compound; space group; case; method; remark; result; experiment
amorphous In-Ga oxide (In:Ga = 3:1); -; In atom (bonded to 5 O at 2.03 to 2.23 Å), defect-free, quenched sample 5; r²SCAN; "such values missed their lab check, which had only other elements; a learned potential made the glass; the sign means little, as η is near 1"; "¹¹⁵In quadrupolar coupling constant C_Q -250 MHz; quadrupolar asymmetry 0.94"; -
a-In–Ga–Zn–O with cation ratio In:Ga:Zn = 1:3:6; -; "O atom (bonded to 2 In and 1 Zn; to 2 In, 1 Ga and 1 Zn without the defect; 2.80 Å from the defect) at an O vacancy (charge +2; the missing O was bonded to 3 In and 1 Zn; nearest metals Zn at 2.4 Å, In at 2.4 Å, In at 2.5 Å, In at 2.7 Å and In at 2.9 Å)"; LAK on r2SCAN geometries; "such values missed their lab check; a learned potential made the glass; includes a lasting rearrangement of the glass"; ¹⁷O C_Q 3.31 MHz; -
gaseous Sc(OH)Br2; -; -; ωB97X-D3(BJ); -; permanent electric dipole moment (μ) 3.24 D; -
CW; P6̄m2, hexagonal; vacancy-assisted Bi migration, substitutional on the W site, paired with V_W; optB86b-vdW on r2SCAN geometries; the same calculation in r2SCAN missed its lab check; activation energy for diffusion with a frozen-in vacancy concentration 3.19 eV; -
oxygen vacancy in amorphous Sn–Zn–O (Sn:Zn = 1:1); -; average of 4 sites, O surrounded by 1 Sn + 2 Zn, Fermi level set to the CBM, referenced to ½O₂; HSE06; "a learned potential made the glass; not checked against measurements"; formation energy in charge state +2 2.73 eV; -
aqueous [Ce(H3SiO4)(OH)(H2O)6]²⁺; -; "square antiprismatic, singlet, ligand bound by 1 O, protonated at O ×3; ligand, in any protonation state: silicate"; ωB97M-V/SMD//B3LYP-D4 with 12 explicit outer waters; -; combined IAO charge of all outer-sphere H2O molecules 0.61 e; -
the product complex of the gas-phase ligand exchange MoO2(C2H5)Cl + Zn(C2H5)2 → MoO2(C2H5)2 + Zn(C2H5)Cl; -; singlet; ωB97X-V; -; "molybdenum–chlorine distance for the bond that the reaction cleaves 2.82 angstrom; Mayer bond order of the Mo–Cl bond broken in the reaction 0.41; zinc–carbon distance for the bond that the reaction cleaves 4.18 angstrom; Mayer bond order of the Zn–C bond broken in the reaction 0.00; d(Mo–C) for the bond formed by the reaction 2.10 angstrom; Mayer bond index of the Mo-C bond that the reaction creates 1.04"; -
gas-phase silylation Pt(CH3)3Cp + SiH4 → Pt(SiH3)(CH3)2Cp + CH4; -; -; ωB97X-D3(BJ); -; "length of the newly formed Pt–Si bond in the first product 2.28 angstrom; Mayer bond order of the new Pt-Si bond in the first product 0.97; Hirshfeld partial charge on the Pt atom of the first product 0.40 e; newly formed H–C bond distance in product 2 1.10 angstrom; H–C Mayer bond order in the second product (new bond) 1.00"; -
a-Al₂O₃/a-Si₃N₄ interface with a nearby nitrogen vacancy; -; 5.2 Å deep in the a-Si₃N₄ layer measured from interface 2, bonded to 3 Si; TASK; "one site in one model; one charge is only metastable; the defect moves or rebonds away from this site; its rebonding leaves an atom further out short of a bond; not converged with the cell's size; the same calculation in HSE06 missed its lab check"; thermodynamic transition level ε(+3/+2) relative to the valence band maximum of amorphous Si₃N₄ 4.65 eV; -
H-containing amorphous SiBCN (8 at.% H, simulated as Si₂₈B₂₄N₅₄C₈H₁₀); -; reaction B-N + CH3OH → B-OCH3 + H-N of one molecule with one B-N bond, attack on B bonded to 2 N and 1 C at one representative 1.44 Å bond, displacing N bonded to 2 B and 1 Si at 117° and 121° to the breaking bond; rev-vdW-DF2 on r2SCAN+rVV10 geometries; "barely checked against measurements; the glass is a bond-switching model; this glass's gap and easiest reactions may be those of defects; probably about 0.2 eV too low, to judge by coupled cluster on molecules; the attacked bond doesn't fully break; counted from a lower form of the glass"; TS energy (relative to the isolated molecule and bare glass) 1.31 eV; -
protolytic elimination of C₂H₆ from Ga(C₂H₅)(CH₃O)₂ + CH₃OH to form Ga(CH₃O)₃ in the gas phase; -; -; transition-state theory with Eckart tunneling on ωB97M-V//ωB97X-D3(BJ); this method missed its lab check on rates; "log₁₀ of the rate coefficient in cm³ molecule⁻¹ s⁻¹ at 100 °C in the high-pressure limit -23.3; log₁₀ of the rate coefficient in cm³ molecule⁻¹ s⁻¹ at 200 °C in the high-pressure limit -21.6; log₁₀ of the rate coefficient in cm³ molecule⁻¹ s⁻¹ at 300 °C in the high-pressure limit -20.4; log₁₀ of the rate coefficient in cm³ molecule⁻¹ s⁻¹ at 400 °C in the high-pressure limit -19.5"; -
AlAs; F-43m; Cu on Al's site at the Al core of the 90° Shockley partial, Burgers vector 1/6⟨112⟩, line along ⟨110⟩, glide plane (111), core structure: glide set, with the double-period reconstruction, one defect per 16.1 Å of line; r²SCAN; this method missed its lab check in Si; binding energy to the dislocation in charge state 0 (positive = attractive) 1.99 eV; -
gas-phase protolysis Ta((CH3)3CN)(N(CH3)2)3 + H2O2 → Ta((CH3)3CN)(N(CH3)2)2(OOH) + HN(CH3)2; -; -; transition-state theory with Eckart tunneling on ωB97M-V//ωB97X-D3(BJ); "this method missed its lab check on rates; part of the path wasn't followed, so the barrier may be higher; overstated, as the saddle lies below the reactants"; "log10 of the per-collision reaction probability at 100 °C in the high-pressure limit -1.3; log10 of the per-collision reaction probability at 200 °C in the high-pressure limit -2.3; log10 of the per-collision reaction probability at 300 °C in the high-pressure limit -2.9; log10 of the per-collision reaction probability at 400 °C in the high-pressure limit -3.3"; -
protolytic elimination of HCl from RuCl₂(CO)₃ + HCOOH to form Ru(HCOO)Cl(CO)₃ in the gas phase; -; -; transition-state theory with Eckart tunneling on CCSD(T)//ωB97X-D3(BJ); "the same calculation in ωB97M-V missed its lab check on rates; overstated, as the saddle lies below the reactants; its basis overbinds saddles with such heavy atoms, so the barrier is probably too low"; "log₁₀ of the rate coefficient in cm³ molecule⁻¹ s⁻¹ at 100 °C in the high-pressure limit -10.3; log₁₀ of the rate coefficient in cm³ molecule⁻¹ s⁻¹ at 200 °C in the high-pressure limit -11.3; log₁₀ of the rate coefficient in cm³ molecule⁻¹ s⁻¹ at 300 °C in the high-pressure limit -11.9; log₁₀ of the rate coefficient in cm³ molecule⁻¹ s⁻¹ at 400 °C in the high-pressure limit -12.3"; -
Ge_Zn-doped MgZnO₂ (Pmc21) at 6.25% site fraction, 1.3×10²¹ Ge/cm³; -; chemically ordered alloy, supercell of neutral dopants, lattice constants from undoped r2SCAN, m dopant site, SOC not included; LAK on r2SCAN geometries; "not checked against measurements; another form is close in energy, and other methods may prefer it; the conduction band edge is ill-defined"; "shift of the lowest split CBM level upon doping -1.420 eV; spectral weight of the lowest sublevel of the split CBM 29 %; energy shift on doping of the second-lowest component of the split conduction band minimum 0.456 eV; spectral weight of the second-lowest sublevel of the split CBM 68 %"; -
gaseous Co(EtCp)(OH); -; name: (ethylcyclopentadienyl)(hydroxo)cobalt; B2GP-PLYP-D3(BJ)//ωB97X-D3(BJ); the doublet is spin-contaminated, so the true gap may differ much; ΔEel(quartet → doublet) 0.78 eV; -
hafnon (HfO₄Si); -; pair made of a Si-on-Hf antisite and a Si-on-Hf antisite, charge +2, spin 1, about C1 symmetry, nucleus: O with 1 Si at 1.67 Å and 1 Hf at 2.16 Å, 2.84 Å from the atom with the most spin; PBEsol on HSE06 geometries; -; "¹⁷O isotropic hyperfine coupling constant -14.8 MHz; ¹⁷O anisotropic HFCC A_aniso (A∥ = A_iso + 2A_aniso) -44.0 MHz; eQV_zz/h at the ¹⁷O nucleus -8.29 MHz; integrated spin magnetization in the atom's Voronoi volume 0.622 electrons"; -
a-In–Ga–Zn–O with cation ratio In:Ga:Zn = 2:1:2; -; "In atom (neighbours O at 2.05, 2.17, 2.17 and 2.28 Å; H at 1.77 Å; nearest metal Zn at 2.99 Å; 1.77 Å from the defect) at an O vacancy with one H 2.2 Å away (charge -1; as H on metal; the missing O was bonded to 3 In and 1 Ga; the metals nearest to the vacant site are Ga at 1.6 Å, In at 2.2 Å, In at 2.5 Å, In at 2.5 Å and Ga at 3.4 Å)"; r2SCAN ΔSCF; "not checked against measurements; a learned potential made the glass; it may ionize in a larger cell; metals trap two of the electrons, and in HSE06 such forms are almost never as stable as charge +1; without the cell's charged background, about 0.2 eV higher per unit of positive charge"; In 3d core-level binding energy shift relative to the In average in the defect-free film -0.08 eV; -
N₂OSi₂; Cmc2₁, orthorhombic; sinoite-type structure, a > b > c; RPBE; -; "a 9.003 angstrom; unit-cell edge length b 5.574 angstrom; c 4.921 angstrom"; a = 8.843, b = 5.473, c = 4.835 Å (diffraction, on the paper's own axes)
a free-standing (001) film of 6 cation layers cut from monoclinic (P21/c) HfO2; -; 2×1 cell, bare, doped with 1 Zr for Hf per 53 Å² cell, dopants in the second cation layer; one-shot HSE06 on r2SCAN+rVV10 orbitals and geometries; the same calculation in r2SCAN+rVV10 missed its lab check; segregation energy from the film's middle (negative if favorable) -0.008 eV per Zr; -
C dangling bond with three Si neighbors and an added O atom near the polar 4H-SiC/SiO₂ interface; -; 1.0 Å deep in 4H-SiC, interface 2, C-face (0001̄) 4H-SiC/SiO₂; HSE06; "one site in one model; a lower structure may be missing; this method missed its lab check"; (+1/0) charge transition level above the VBM of 4H-SiC 0.60 eV; -
extra H atom placed interstitially in amorphous In-Ga-Sn-Zn oxide with In:Ga:Sn:Zn = 2:1:1:2; -; model 4 (145 atoms/cell), Fermi level at EC, reservoir ½H₂; HISS; "a learned potential made the glass; not checked against measurements"; "E_f at the most stable site (q = +1) -0.99 eV; lowest formation energy over sites at charge -1, considering only hydride configurations at -1 0.29 eV; formation energy E_f at the most favorable site for OH with two neighboring trapped electrons at charge -1 -0.20 eV"; -
polar orthorhombic (Pca21) HfO₂ with Sc on 3.12% of the cation sites and H on 1.56% of the anion sites; -; zero pressure, single Hf₃₁ScO₆₃H SQS realization, uniform (no nucleation or domain walls) switching through the tetragonal phase; r²SCAN; not checked against measurements; "ΔEsw (switching barrier) 81.7 meV per formula unit; ΔE(reversed − initial), same dopant site occupancy 2.8 meV per formula unit; spontaneous polarization Ps (half the switched charge along c) 51.0 μC/cm2"; -
gaseous ZnMe(SiCl3); -; name: methyl(trichlorosilyl)zinc; G0W0@ωB97X-D3(BJ)//ωB97X-D3(BJ); -; vertical ionization energy from occupied level 1 (counted from the HOMO, degenerate levels as one) 9.7 eV; -